Calculated properties

crystal & symmetry & case & experiment & theory & result \\
\hline
Ta5NbN3 & Cm, No. 8 & (001) biaxial strain, ε = +2% & - & DFT (r2SCAN) & first-shell Ta bond distance (max.) 2.185 Å; relative change in the (001) interplanar spacing -1.601 % \\
C54-titanium disilicide & - & (010) biaxial strain, ε = -1.6% & unstrained TiSi2 (Fddd): volume = 14.14 Å³/atom (diffraction) & DFT (PBEsol) & volume 13.5 A^3/atom \\